Task: estimate the GW (G₀W₀@PBE) result for 2H-tin(IV) sulfide (-2.25% uniaxial strain along [1-100]).
Answer: calculated smallest direct gap 2.557 eV
In experiments on unstrained SnS2 (P-3m1), the smallest direct gap is 2.88 eV (optical measurement).

Q: What does DFT (PBEsol) give for rock-salt scandium arsenide (space group Fm-3m)?
A: The Hill-averaged Poisson ratio is 0.243, the longitudinal acoustic velocity (polycrystalline average) is 5.826 km s⁻¹, the shear sound speed (polycrystalline) is 3.395 km s⁻¹ and the Debye temperature from elastic constants is 414.0 K.

Task: estimate the DFT (PBEsol) result for TaAu3 (space group Fm-3m) (remark: doubtful: the cell and its end members may not have kept one structure).
Answer: mixing energy relative to Ta and Au in the Im-3m structure -28.94 meV/atom

Task: estimate the r2SCAN meta-GGA result for cubic TaWTi2 (space group F-43m) (remark: doubtful).
Answer: longitudinal acoustic velocity (polycrystalline average) 4.633 km s⁻¹, shear sound speed (polycrystalline) 2.092 km s⁻¹ and Debye temperature from elastic constants 273.7 K

Task: estimate the GW (G₀W₀@PBE) result for InAl2N3 (space group P3m1).
Answer: calculated band gap 2.2 eV

Task: estimate the vdW-DF-cx result for TaNbN2 (space group P4/mmm) (on the lattice of TaNbC2) (remark: doubtful).
Answer: average band velocity magnitude at E_F 8.007 10⁵ m/s

Q: What does PBE0@PBE give for rhombohedral TlYTe2 (space group R-3m)?
A: The calculated band gap is 1.5 eV.

Task: estimate the DFT (PBEsol) result for tetragonal TiRuNiAl (space group P4mm).
Answer: a-axis lattice constant 3.038 Å, lattice parameter c 5.692 Å, density ρ 7.416 g/cm³ and average nearest-neighbor distance 2.554 Å

Task: estimate the DFT (PBEsol) result for hexagonal molybdenum phosphide (space group P-6m2) (-1% uniaxial strain along [11-20]).
Answer: room-temperature resistivity 10 μΩ·cm

Q: What does PBE+D3(BJ) give for magnesia (+2.25% shear strain between [001] and [110])?
A: The strain energy is 2.272 meV/atom and the shear stress is 3.402 GPa.

Q: What does DFT (PBEsol) give for tetragonal BAl2As3 (space group I-4m2)?
A: The density ρ is 4.076 g/cm³, the average nearest-neighbor distance is 2.302 Å, the a-axis lattice constant is 3.767 Å, the lattice parameter c is 16.62 Å and the mean distance between the boron site and the 4 closest atoms is 2.194 Å.

Q: What does DFT (PBEsol) give for hcp sodium?
A: The near-Fermi-level density of states (DOS, window half-width ≈ 0.2 eV) is 0.465 states/eV per atom, the average band velocity magnitude at E_F is 10.60 10⁵ m/s, the ħω_p (directional average) is 6.041 eV, the in-plane Drude plasma frequency is 6.042 eV, the ω_p ∥ c is 6.037 eV and the (ρλ)_avg over directions is 13.90 10⁻¹⁶ Ω m².
As measured, Na (Im-3m) has a plasma energy of 5.7 eV (Drude fit to optical data) and a plasma energy of 5.91 eV (from optical plasma edge, core polarisation neglected).

Task: estimate the PW91 result for cubic Ru3Pd (space group Pm-3m).
Answer: near-Fermi-level density of states (DOS, window half-width ≈ 0.4 eV) 1.209 states/eV per atom

Q: What does PW91 give for rhombohedral Ti3CN (space group R3m)?
A: The calculated band gap is 0.0 eV.

Task: estimate the DFT (PBEsol) result for monoclinic Ga2AlP2Sb (space group Cm).
Answer: lowest zone-centre optic mode frequency (negative when imaginary) 69.96 cm⁻¹

Q: What does MACE-MPA-0 (machine-learned potential) give for hcp yttrium (space group P63/mmc) (+1.5% biaxial strain in the (11-20) plane)?
A: The average volume per atom is 33 Å³/atom.
In the lab, unstrained Y (P63/mmc) shows a volume of 33.01 Å³/atom (diffraction).

Q: What does r2SCAN meta-GGA give for tetragonal InGa3As4 (space group I-42m)?
A: The a-axis lattice constant is 5.782 Å, the lattice parameter c is 11.54 Å, the density ρ is 5.370 g/cm³ and the average nearest-neighbor distance is 2.478 Å.

Task: estimate the MACE-MPA-0 (machine-learned potential) result for rhombohedral HfSiC2 (space group R3m) (+1% biaxial strain in the (0001) plane).
Answer: average volume per atom 14 Å³/atom

Task: estimate the r2SCAN+rVV10 result for tetragonal MgZnO2 (space group P4/mmm) (remark: doubtful: it includes the strain energy of another functional's geometry).
Answer: formation energy referenced to the Fm-3m phases of MgO and ZnO -2.577 meV/atom

Task: estimate the DFT (PBEsol) result for trigonal YAl2N3 (space group P-3m1).
Answer: average volume per atom 10 Å³/atom

Q: What does DFT (PBEsol) give for B1 titanium monocarbide?
A: The average volume per atom is 10 Å³/atom.
Experiment gives it a volume of 10.13 Å³/atom (diffraction).

Q: What does DFT (PBE) give for trigonal TiVCN (space group P3m1)?
A: The near-Fermi-level density of states (DOS, window half-width ≈ 0.2 eV) is 0.769 states/eV per atom, the average band velocity magnitude at E_F is 2.186 10⁵ m/s, the spin polarisation in the vicinity of the Fermi level is 18.85 % and the maximum local spin moment is 0.265 μB.

Q: What does DFT (PBEsol) give for cubic boron arsenide (at 7.5 GPa)?
A: The directionally averaged hole effective mass (harmonic mean) is 0.232 m_e.

Q: What does vdW-DF-C09 give for B2 MgAg (space group Pm-3m)?
A: The average volume per atom is 18 Å³/atom.
When MgAg (Pm-3m) is measured, the volume is 18.16 Å³/atom (diffraction).